We ran HSE06 on CaScGa in P4/nmm and found that its Hill-averaged shear modulus GH is 24.75 GPa, its Hill-averaged Young's modulus is 62.60 GPa, its single-crystal elastic constant C11 is 94.83 GPa, its single-crystal elastic constant C12 is 1.58 GPa, its single-crystal elastic constant C13 is 34.21 GPa and its single-crystal elastic constant C33 is 70.42 GPa.
When YSbO3 in R3m is calculated with MACE-MPA-0 (machine-learned potential), the Hill-averaged shear modulus GH is 26.95 GPa, the Hill-averaged Young's modulus is 71.80 GPa, the max. Γ phonon freq. (computed cell) is 678.6 cm⁻¹, the Poisson's ratio from the Hill-averaged bulk and shear moduli is 0.332, the polycrystalline longitudinal sound velocity is 4.791 km/s and the transverse sound velocity vt of the polycrystalline aggregate is 2.401 km/s.
We ran MACE-MPA-0 (machine-learned potential) on LiBaInSb2 in I-4m2 and found that its Hill-averaged shear modulus GH is 10.69 GPa, its Hill-averaged Young's modulus is 28.39 GPa, its single-crystal elastic constant C11 is 52.19 GPa, its single-crystal elastic constant C12 is 14.52 GPa, its single-crystal elastic constant C13 is 18.34 GPa and its single-crystal elastic constant C33 is 40.54 GPa.
We ran PET-OMat-S (machine-learned potential) on Cd3HgZn2Te5Se in Cm and found that its Hill-averaged shear modulus GH is 16.17 GPa, its Hill-averaged Young's modulus is 42.41 GPa, its max. Γ phonon freq. (computed cell) is 182.4 cm⁻¹, its formation energy referenced to the Cm phases of Cd3HgZn2Te6 and Cd3HgZn2Se6 is 6.217 meV per atom, its Poisson's ratio from the Hill-averaged bulk and shear moduli is 0.311 and its polycrystalline longitudinal sound velocity is 3.187 km/s.
When Zr2AgCu in P4mm is calculated with EAM (force field), the Hill-averaged shear modulus GH is 32.16 GPa, the Hill-averaged Young's modulus is 87.39 GPa, the single-crystal elastic constant C11 is 113.6 GPa, the single-crystal elastic constant C12 is 91.10 GPa, the single-crystal elastic constant C13 is 97.63 GPa and the single-crystal elastic constant C33 is 140.7 GPa.
When ordered Sn0.875Ge0.125AsSe in P2 is calculated with PET-OMat-S+D3(BJ) (machine-learned potential), the Hill-averaged shear modulus GH is 13.94 GPa, the Hill-averaged Young's modulus is 35.30 GPa, the max. Γ phonon freq. (computed cell) is 275.6 cm⁻¹, the formation energy referenced to the Pnna phases of GeAsSe and SnAsSe is 3.511 meV per atom and the Poisson's ratio from the Hill-averaged bulk and shear moduli is 0.266.
When K2YO6I in Fm-3m is calculated with LDA, the Hill-averaged shear modulus GH is 80.23 GPa, the Hill-averaged Young's modulus is 199.8 GPa, the single-crystal elastic constant C11 is 294.9 GPa, the single-crystal elastic constant C12 is 48.45 GPa and the single-crystal elastic constant C44 is 59.80 GPa.
When Li3Nb2VCo3Al3 in Imm2 is calculated with optPBE-vdW, the Hill-averaged shear modulus GH is 87.78 GPa, the Hill-averaged Young's modulus is 217.5 GPa, the max. Γ phonon freq. (computed cell) is 521.4 cm⁻¹, the Poisson's ratio from the Hill-averaged bulk and shear moduli is 0.239, the polycrystalline longitudinal sound velocity is 6.800 km/s and the transverse sound velocity vt of the polycrystalline aggregate is 3.982 km/s.
We ran PET-MAD-S 1.6 (machine-learned potential) on MgInF6 in Fm-3m and found that its Hill-averaged shear modulus GH is 26.89 GPa, its Hill-averaged Young's modulus is 71.86 GPa, its single-crystal elastic constant C11 is 172.1 GPa, its single-crystal elastic constant C12 is 23.78 GPa, its single-crystal elastic constant C44 is 11.42 GPa and its Poisson's ratio from the Hill-averaged bulk and shear moduli is 0.336.
We ran PET-OMat-S (machine-learned potential) on Fe4Al3Ge in P4/mmm and found that its Hill-averaged shear modulus GH is 86.24 GPa, its Hill-averaged Young's modulus is 220.6 GPa, its single-crystal elastic constant C11 is 240.8 GPa, its single-crystal elastic constant C12 is 128.9 GPa, its single-crystal elastic constant C13 is 128.4 GPa and its single-crystal elastic constant C33 is 244.1 GPa.
When ordered FeSi0.75Ge0.25 in Im-3m is calculated with vdW-DF2, the Hill-averaged shear modulus GH is 54.27 GPa, the Hill-averaged Young's modulus is 147.7 GPa, the max. Γ phonon freq. (computed cell) is 323.3 cm⁻¹, the formation energy referenced to the Pm-3m phases of FeSi and FeGe is 38.32 meV per atom, the Poisson's ratio from the Hill-averaged bulk and shear moduli is 0.360 and the polycrystalline longitudinal sound velocity is 6.057 km/s.
When Sn6STe5 in P-3m1 is calculated with PBEsol, the Hill-averaged shear modulus GH is 30.42 GPa, the Hill-averaged Young's modulus is 75.60 GPa, the single-crystal elastic constant C11 is 88.35 GPa, the single-crystal elastic constant C12 is 23.11 GPa, the single-crystal elastic constant C13 is 37.15 GPa and the single-crystal elastic constant C33 is 69.32 GPa.
We ran PET-OMAD-S (machine-learned potential) on AuGaS2 in R-3m and found that its Hill-averaged shear modulus GH is 19.06 GPa, its Hill-averaged Young's modulus is 52.78 GPa, its single-crystal elastic constant C11 is 91.54 GPa, its single-crystal elastic constant C12 is 39.48 GPa, its single-crystal elastic constant C13 is 52.08 GPa and its single-crystal elastic constant C33 is 319.6 GPa.
We ran PBEsol on K2Li2ThO4 in C2/m and found that its Hill-averaged shear modulus GH is 23.34 GPa, its Hill-averaged Young's modulus is 60.40 GPa, its Poisson's ratio from the Hill-averaged bulk and shear moduli is 0.294, its polycrystalline longitudinal sound velocity is 4.208 km/s and its transverse sound velocity vt of the polycrystalline aggregate is 2.274 km/s.
When ordered CdSnS1.5Se0.5 in R3m is calculated with PBEsol, the Hill-averaged shear modulus GH is 28.47 GPa, the Hill-averaged Young's modulus is 75.15 GPa, the single-crystal elastic constant C11 is 106.5 GPa, the single-crystal elastic constant C12 is 50.62 GPa, the single-crystal elastic constant C13 is 53.93 GPa and the single-crystal elastic constant C33 is 95.49 GPa.
When SrTiF6 in Fm-3m is calculated with PBEsol, the Hill-averaged shear modulus GH is 20.00 GPa, the Hill-averaged Young's modulus is 53.39 GPa, the single-crystal elastic constant C11 is 141.9 GPa, the single-crystal elastic constant C12 is 9.82 GPa and the single-crystal elastic constant C44 is 6.27 GPa.
When MgTaZn2 in Fm-3m is calculated with MACE-MPA-0 (machine-learned potential), the Hill-averaged shear modulus GH is 43.19 GPa, the Hill-averaged Young's modulus is 111.6 GPa, the single-crystal elastic constant C11 is 108.4 GPa, the single-crystal elastic constant C12 is 80.22 GPa, the single-crystal elastic constant C44 is 87.35 GPa and the Poisson's ratio from the Hill-averaged bulk and shear moduli is 0.292.
When Sc3RhAl3Sn2 in P-62m is calculated with PET-OMat-S (machine-learned potential), the Hill-averaged shear modulus GH is 49.63 GPa, the Hill-averaged Young's modulus is 124.5 GPa, the single-crystal elastic constant C11 is 136.7 GPa, the single-crystal elastic constant C12 is 56.82 GPa, the single-crystal elastic constant C13 is 57.94 GPa and the single-crystal elastic constant C33 is 142.9 GPa.
We ran PET-MAD-S 1.6 (machine-learned potential) on Cd5SSe4 in I-4m2 and found that its Hill-averaged shear modulus GH is 15.34 GPa, its Hill-averaged Young's modulus is 41.79 GPa, its single-crystal elastic constant C11 is 76.09 GPa, its single-crystal elastic constant C12 is 30.72 GPa, its single-crystal elastic constant C13 is 44.67 GPa and its single-crystal elastic constant C33 is 61.24 GPa.
We ran PET-MAD-S 1.6 (machine-learned potential) on ordered In3AsSe0.5S1.5 in C2 and found that its Hill-averaged shear modulus GH is 29.61 GPa, its Hill-averaged Young's modulus is 75.49 GPa, its max. Γ phonon freq. (computed cell) is 197.6 cm⁻¹, its Poisson's ratio from the Hill-averaged bulk and shear moduli is 0.275, its polycrystalline longitudinal sound velocity is 3.957 km/s and its transverse sound velocity vt of the polycrystalline aggregate is 2.205 km/s.
We ran LDA on Sn6S5Se in P-3m1 and found that its Hill-averaged shear modulus GH is 36.69 GPa, its Hill-averaged Young's modulus is 92.37 GPa, its single-crystal elastic constant C11 is 111.3 GPa, its single-crystal elastic constant C12 is 32.03 GPa, its single-crystal elastic constant C13 is 48.79 GPa and its single-crystal elastic constant C33 is 92.73 GPa.
When ordered Sr0.5Ca0.5Al2PtPb in Amm2 is calculated with SevenNet-0 (machine-learned potential) (remark: doubtful: it relaxed to a cell whose proportions differ from the given one's by over 8%), the Hill-averaged shear modulus GH is 13.20 GPa, the Hill-averaged Young's modulus is 35.97 GPa, the max. Γ phonon freq. (computed cell) is 337.3 cm⁻¹, the formation energy referenced to the I4mm phases of SrAl2PtPb and CaAl2PtPb is 4.840 meV per atom, the Poisson's ratio from the Hill-averaged bulk and shear moduli is 0.362 and the polycrystalline longitudinal sound velocity is 2.869 km/s.
When ordered Ga0.25Al0.75P0.75Sb0.25 in Pmm2 is calculated with PBEsol, the Hill-averaged shear modulus GH is 40.92 GPa, the Hill-averaged Young's modulus is 104.1 GPa, the Poisson's ratio from the Hill-averaged bulk and shear moduli is 0.272, the theoretical Vickers hardness (Hv, empirical model) is 6.180 GPa and the polycrystalline longitudinal sound velocity is 6.197 km/s.
When CsRbHfCl6 in F-43m is calculated with SG4, the Hill-averaged shear modulus GH is 5.19 GPa, the Hill-averaged Young's modulus is 12.95 GPa, the max. Γ phonon freq. (computed cell) is 326.4 cm⁻¹, the formation energy referenced to the R-3 phases of Rb2HfCl6 and Cs2HfCl6 is 1.286 meV per atom, the Poisson's ratio from the Hill-averaged bulk and shear moduli is 0.248 and the polycrystalline longitudinal sound velocity is 2.067 km/s.
When magnesite (magnesium carbonate) in R-3c (at 5 GPa) is calculated with PET-OMAD-S (machine-learned potential), the Hill-averaged shear modulus GH is 80.05 GPa, the Hill-averaged Young's modulus is 200.7 GPa, the single-crystal elastic constant C11 is 307.2 GPa, the single-crystal elastic constant C12 is 88.30 GPa, the single-crystal elastic constant C13 is 72.80 GPa and the single-crystal elastic constant C33 is 181.5 GPa. Experimentally, MgCO3 (R-3c) at ambient pressure has a C11 of 262 GPa (Brillouin scattering), a C12 of 82.9 GPa (Brillouin spectroscopy) and a C13 of 58.8 GPa (ultrasonic). Experimentally, MgCO3 (magnesite, R-3c) at ambient pressure has a shear modulus of 68 GPa, a Young's modulus of 169.7 GPa and a C33 of 156 GPa (298 K).
When Ti2MoRu9 in P-3m1 is calculated with PET-MAD-S 1.6 (machine-learned potential), the Hill-averaged shear modulus GH is 71.19 GPa, the Hill-averaged Young's modulus is 194.0 GPa, the single-crystal elastic constant C11 is 379.1 GPa, the single-crystal elastic constant C12 is 182.8 GPa, the single-crystal elastic constant C13 is 146.2 GPa and the single-crystal elastic constant C33 is 411.2 GPa.
We ran PBEsol on ordered Sn0.5Ge0.5S2 in P-42c and found that its Hill-averaged shear modulus GH is 10.70 GPa, its Hill-averaged Young's modulus is 28.06 GPa, its single-crystal elastic constant C11 is 39.92 GPa, its single-crystal elastic constant C12 is 7.34 GPa and its single-crystal elastic constant C13 is 26.46 GPa.
When MnFe3Ag2Al6 in I4mm is calculated with PET-OMat-S (machine-learned potential), the Hill-averaged shear modulus GH is 56.06 GPa, the Hill-averaged Young's modulus is 145.2 GPa, the max. Γ phonon freq. (computed cell) is 377.3 cm⁻¹, the formation energy referenced to the P4/mmm phases of Fe2AgAl3 and Mn2AgAl3 is 8.215 meV per atom, the Poisson's ratio from the Hill-averaged bulk and shear moduli is 0.295 and the polycrystalline longitudinal sound velocity is 5.621 km/s.
We ran MACE-MPA-0+D3(BJ) (machine-learned potential) on Ba2Ca2Zn2Bi3As in Cm and found that its Hill-averaged shear modulus GH is 17.22 GPa, its Hill-averaged Young's modulus is 44.80 GPa, its max. Γ phonon freq. (computed cell) is 213.3 cm⁻¹, its formation energy referenced to the Cmc21 phases of BaCaZnBi2 and BaCaZnAs2 is 36 meV per atom, its Poisson's ratio from the Hill-averaged bulk and shear moduli is 0.301 and its polycrystalline longitudinal sound velocity is 3.065 km/s.
When ordered WVSi1.5Ge0.5 in Pm is calculated with PET-OMAD-S (machine-learned potential), the Hill-averaged shear modulus GH is 76.22 GPa, the Hill-averaged Young's modulus is 202.0 GPa, the Poisson's ratio from the Hill-averaged bulk and shear moduli is 0.325, the polycrystalline longitudinal sound velocity is 5.642 km/s, the transverse sound velocity vt of the polycrystalline aggregate is 2.873 km/s and the Debye temperature ΘD from the average sound velocity is 396.9 K.
We ran SevenNet-0+D3(BJ) (machine-learned potential) on AgZnInSeS2 in P1 and found that its Hill-averaged shear modulus GH is 13.74 GPa, its Hill-averaged Young's modulus is 38.20 GPa, its max. Γ phonon freq. (computed cell) is 306.9 cm⁻¹, its formation energy referenced to the Cm phases of AgZnInS3 and AgZnInSe3 is 2.248 meV per atom, its Poisson's ratio from the Hill-averaged bulk and shear moduli is 0.390 and its polycrystalline longitudinal sound velocity is 3.887 km/s.
When Li2Cd2BrCl5 in P1 is calculated with MACE-MPA-0 (machine-learned potential), the Hill-averaged shear modulus GH is 12.09 GPa, the Hill-averaged Young's modulus is 31.97 GPa, the Poisson's ratio from the Hill-averaged bulk and shear moduli is 0.323, the polycrystalline longitudinal sound velocity is 3.605 km/s, the transverse sound velocity vt of the polycrystalline aggregate is 1.845 km/s and the Debye temperature ΘD from the average sound velocity is 215.8 K.